Calculated properties

[DFT-PBEsol] ScSi2 (P21/m): cell volume per atom = 16.2 Å³ per atom [expt.: ScSi2 (P6/mmm): volume 14.97 Å³/atom (diffraction)]